| crystal | symmetry | case | theory | remark | calculated energy band gap [eV] | experimental value |
|---|---|---|---|---|---|---|
| cuprous chromite | #166 | - | r2SCANh | - | 2.92 | band gap 3.2 eV |
| KOs2O6 | #227 | - | rev-vdW-DF2 | - | 0.00 | band gap 0 eV (a metal, no gap) |
| CaTa4O11 | P6322 | on the r2SCAN structure | PBE0 | - | 5.90 | band gap 4.5 eV (optical transmission) |
| layered cesium antimony iodide | - | structure relaxed with r2SCAN+rVV10 | HISS | - | 1.98 | band gap 2.04 eV (2D layered, approximate) |
| lithium metagermanate | #36 | - | HSE06+D3 | - | 5.85 | optical gap 6.0 eV |
| Re4Si7 | #8 | - | vdW-DF2 | - | 0.00 | ReSi1.75 (alloy): band gap 0.16 eV (single crystal, from high-temperature intrinsic region, resistivity vs temperature) |
| BaCuSeF | P4/nmm | on the r2SCAN structure | HSE06 with spin-orbit coupling | - | 2.47 | band gap 3.0 eV (298 K, bulk sample, undoped) |
| γ-indium monoselenide | - | - | BEEF-vdW | - | 0.47 | band gap 1.25 eV (γ, single crystal, 298 K, PL peak energy, exfoliated multilayer flake about 20 nm thick, photoluminescence) |
| Mg48Si34O85(OH)62 | Pm | - | DFT-HSE06 | - | 6.29 | - |
| Tl2Hg3Se4 | #15 | structure relaxed with r2SCAN+rVV10 | HSE06 with spin-orbit coupling | - | 1.74 | optical gap 1.57 eV (at an unstated temperature) |
| BiMg2VO6 | #62 | - | PBE0 | - | 5.42 | - |
| LuN | Fm-3m | on the r2SCAN structure | DFT-HSE06 | - | 0.84 | band gap 1.6 eV (rock-salt) |
| trirutile zinc antimonate | - | - | r2SCAN+rVV10 | - | 1.67 | band gap 3.31 eV (single crystal, 295 K, UV-vis absorption edge) |
| fangite (Tl3AsS4) | - | structure relaxed with r2SCAN+rVV10 | HISS | - | 2.44 | band gap 1.8 eV |
| Na2CdGe2S6 | Cc | on the r2SCAN structure | G₀W₀@r2SCAN | - | 4.09 | - |
| orthorhombic CuFe2S3 | - | - | r2SCAN0 | - | 2.86 | - |
| zinc disulfide | #205 | - | OFR2 | - | 1.53 | band gap 2.7 eV |
| BaGa4Se7 | Pc | on the r2SCAN+rVV10 structure | HISS | - | 3.00 | band gap 2.64 eV |
| CsSc(SeO3)2 | #62 | r2SCAN-optimized structure | an optimally tuned hybrid with spin-orbit coupling | - | 7.05 | optical gap 5.2 eV (298 K, UV-vis diffuse reflectance) |
| 2H-MoSe2 | P63/mmc | on the r2SCAN+rVV10 structure | r2SCAN0 | - | 2.15 | band gap 1.1 eV (2H, bulk, indirect) |
| cubic barium zirconate | - | - | DFT-PBEsol | - | 3.17 | band gap 5.02 eV (powder, diffuse reflectance) |
| yttrium platinum antimonide | #216 | r2SCAN-optimized structure | r2SCAN's gap plus its shift to 300 K, by r2SCAN's harmonic phonons, and in part a learned potential's expansion of a structure that it relaxed and DFT didn't | - | 0.36 | band gap 0.16 eV (high-temperature resistivity) |
| tin niobate | #15 | - | HSE06+D3 | - | 2.55 | optical gap 2.33 eV (roughly, with about 2.45 eV in most powders from a flux, at an unstated temperature, by diffuse reflectance) |
| antifluorite lithium telluride | - | - | MS2 | - | 2.84 | - |
| rhombohedral antimony telluride | - | - | HSE06, corrected for spin-orbit coupling | - | 0.35 | band gap 0.3 eV (300 K) |
| palladium iodate | #61 | structure relaxed with r2SCAN+rVV10 | QSGW | - | 4.07 | - |
| orthorhombic praseodymium scandate | - | r2SCAN-optimized structure | G₀W₀@r2SCAN | 4f levels left out | 6.83 | band gap 4.74 eV |
| wurtzite beryllium oxide | #186 | r2SCAN-optimized structure | an optimally tuned hybrid | - | 11.45 | band gap 10.6 eV |
| zircon-type lutetium phosphate | #141 | - | r2SCAN0 | - | 9.38 | optical gap 8.6 eV (host exciton creation energy) |
| chalcopyrite manganese germanium diarsenide | - | r2SCAN-optimized structure | r2SCANh | - | 1.66 | - |
| lacunar spinel GaMo4S8 | #216 | r2SCAN-optimized structure | r2SCAN0 | - | 1.74 | - |
| dolerophanite (copper oxysulfate) | - | - | HSEsol | - | 3.37 | - |